Simulation summary

## Y-Rh-Ga compound Y2RhGa (space group P21/m)
r2SCAN meta-GGA results
mean atomic volume: 22.5 A^3/atom

## CdIn2GeAs4 (space group I-42m)
HSEsol results
calculated energy band gap: 0.47 eV

## CuInTe2 (space group I-42d)
HSEsol results
mean atomic volume: 29.4 A^3/atom
experimental value: volume 29.33 Å³/atom (diffraction)

## Ag4(SO4)Te (space group P213)
r2SCAN meta-GGA results
heat of formation: -0.75 eV/atom